First-principles data

According to DFT-r2SCAN, HfZrNi6 in P63/mmc has a cell volume per atom of 12.7 Å^3/atom. According to DFT-r2SCAN, cubic La$_6$TaN$_8$ in #225 (remark: the magnetic order is undecided) has a maximum local moment m$_{max}$ of 0.13 Bohr magnetons, a net magnetization of 0.04 T and a Fermi-level spin polarization magnitude of 70 %. According to DFT-r2SCAN, a (112) slab of tetragonal SrCu$_2$Ge$_2$ in #139 has an E$_{surf}$ of 0.95 J m⁻². At the r²SCAN+rVV10 level, hexagonal Cd(OH)F in #186 shows a net spin moment of 0.00 μ_B/atom. At the r²SCAN+U level, β-Ag$_2$MoO$_4$ shows a calculated smallest direct gap of 2.40 eV. When it is measured, the optical gap is 3.38 eV (the highest of five samples, the lowest being 3.30 eV, at an unstated temperature, by diffuse reflectance, on a powder). At the DFT-r2SCAN level, a (321) slab of tetragonal Zr$_4$TiGe$_3$ in #140 shows an electron work function of 3.84 eV. At the PBEsol ΔSCF, scaled to measurement level, trigonal Gd$_3$H$_2$C$_3$O$_{11}$ in #143 shows an estimated position of the lowest-energy 4f–5d absorption of trivalent cerium of 3.68 eV. According to r²SCAN+rVV10, orthorhombic Cs$_2$K$_2$Mg$_3$F$_{10}$ in #64 has a crystal density of 3.71 g cm⁻³, an energy above the convex hull of competing phases of 48 meV atom⁻¹ and a cohesive energy of 4.53 eV/atom. According to DFT-r2SCAN, Zn2PdO4 in P4122 has a net spin moment of 0.00 μ_B/atom. At the the study of doping limits (r²SCAN+rVV10, against HSE06's band edges) level, orthorhombic K$_2$Sn$_2$O$_3$ in #59 shows an n-type doping limit below the CBM of 0.08 eV and a lowest Fermi level attainable by p-type doping, referenced to the VBM of -0.92 eV. At the DFT-r2SCAN level, a (0001) slab of trigonal Ba$_5$Hf$_{12}$N$_{18}$ in #162 shows an E$_{surf}$ of 0.42 J m⁻². At the r²SCANh level, MgUHf22O24N16 in Pm shows a cell volume per atom of 13.9 Å^3/atom.